Simulation summary

titania (TiO<sub>2</sub>) (P2/m, No. 10) by r²SCAN → cell volume per atom 11 Å3/atom; vs experiment: TiO2 (P42/mnm): volume 10.39 Å³/atom (diffraction)
ordered Ba<sub>0.5</sub>Sr<sub>0.5</sub>S (R-3m, No. 166) by a calculation of effective masses (r2SCAN on HSE06's structure, without spin-orbit coupling) → lowest hole effective mass in any crystal direction 0.96 m0, hole effective mass in the heaviest direction 1.04 m0, VB1–VB2 splitting at the VBM 0.02 eV, minimum same-k energy spacing from the lowest conduction band to the next near the conduction band minimum in r²SCAN 2.85 eV, minimum splitting between the top two valence bands near the VBM 0.00 eV
RbNbBr<sub>6</sub> (I-4, No. 82), temperature: 600, doping: 21 by a relaxation time of 10 fs in r2SCAN with spin-orbit coupling → (S²σ)_max for electron doping (CRTA, τ = 10 fs, T = 600 K) 24.0 μW/(cm K²), maximum p-type power factor at 600 K (τ = 10 fs) 24.1 μW/(cm K²)
SrYAgS<sub>3</sub> (C2/m, No. 12) by HSE06 → computed band gap 1.8 eV
Ge(OH)F (P2<sub>1</sub>2<sub>1</sub>2<sub>1</sub>, No. 19) by r2SCAN+D4 → volumetric mass density 3.58 g/cc, energy above the convex hull of competing phases 70 meV/atom
RbPd4Si4 (I4/m) by r²SCAN → spectrally averaged (700–1350 nm) volume-normalised absorption of a small nanosphere in water 2.6 μm² per μm³, spectrally averaged (400–700 nm) volume-normalised absorption of a small nanosphere in water 9.2 μm² per μm³
La<sub>2</sub>Zn<sub>6</sub>Ge<sub>3</sub> (P-62m, No. 189) by r²SCAN → maximum phonon frequency ω<sub>max</sub> at the Gamma point (no NAC) 243 1/cm, lowest optical phonon frequency 63 1/cm, ν(La) for oscillation in unison with its own images 113 1/cm
Ti5Al2C2N (R-3m) by isotropic Eliashberg theory in PBEsol → T<sub>c</sub> (isotropic Migdal–Eliashberg) 0.0 K
ZrTiB2C (R3m) by GGA-PBEsol → minimum eigenvalue of the electron-phonon resistivity tensor ρ<sub>e</sub>-ph at 300 K 6.77 uOhm cm, resistivity anisotropy ρ<sub>max</sub>/ρ<sub>min</sub> 1.04, line resistivity at 8 nm linewidth and 300 K (square cross-section) 36.7 uOhm cm
Au<sub>3</sub>InSb<sub>2</sub> (P6<sub>3</sub>/mmc, No. 194) by r2SCAN+rVV10 → magnetization M 0.0 μB/atom
CsAlTe2 (I-42d) by HSE06 → computed smallest direct gap 3.03 eV, volumetric mass density 4.27 g/cc, energy above the convex hull of competing phases 66 meV/atom
LaCd<sub>2</sub>SbO<sub>6</sub> (R3, No. 146) by HSE06 → computed band gap 3.2 eV
TaIBr<sub>2</sub>F<sub>6</sub> (C2, No. 5) by HSE06 → computed band gap 3.1 eV
TlInSnTe<sub>4</sub> (I222, No. 23) by HSE06 → computed band gap 1.3 eV
Ca<sub>3</sub>BiF<sub>4</sub> (P4/mmm, No. 123) by r²SCAN → magnetization M 0.0 μB/atom
rucklidgeite (PbBi2Te4) (R-3m) by r2SCAN+rVV10 → lowest optical phonon frequency 29 1/cm, frequency of the highest optical mode at the Γ point (LO–TO splitting included) 143 1/cm
SrRu<sub>4</sub>Sb<sub>12</sub> (Im-3, No. 204) by r²SCAN → magnetization M 0.0 μB/atom
BiTaF<sub>6</sub> (C2/m, No. 12) by r2SCAN+rVV10 → computed smallest direct gap 0.77 eV
CsBi<sub>2</sub>F<sub>7</sub> (Cmm2, No. 35) by DD-RSH-CAM with spin-orbit coupling → offset of the lowest direct gap above the band gap calculated with DD-RSH-CAM 0.07 eV
Cs<sub>3</sub>CuPdS<sub>4</sub> (Cmc2<sub>1</sub>, No. 36) by r2SCANh → magnetization M 0.0 μB/atom
SrP (P-62m, No. 189) by r2SCAN+rVV10 with independent particles and HSE06's gap → ε<sub>∞</sub> (IPA) 6.77, difference in optical absorption threshold between polarizations 0.14 eV, maximum theoretical power conversion efficiency (PCE) of a solar absorber layer 500 nm thick 12.6 %, abs. coeff. (589 nm) 2.55 per μm
NaSH (P21/m) by r2SCAN+rVV10 → average electron effective mass 0.54 m0
BaAu<sub>2</sub>O<sub>4</sub> (I4<sub>1</sub>/a, No. 88) by HSE06 → computed band gap 3.1 eV
Ru<sub>2</sub>AlSi (Fm-3m, No. 225) by r²SCAN → phonon-limited resistivity at 300 K along the most conductive direction (r2SCAN) 5.66 uOhm cm, maximum-to-minimum directional resistivity ratio from the r²SCAN functional 1, r2SCAN electron-phonon resistivity at 77 K in the Ziman approximation 0.58 uOhm cm, r2SCAN relative temperature coefficient of the electron-phonon resistivity, d(ln ρ)/dT, at 300 K 0.39 % per K, r2SCAN Drude scattering time τ at 300 K 19.0 fs, r2SCAN plasma frequency 6.75 eV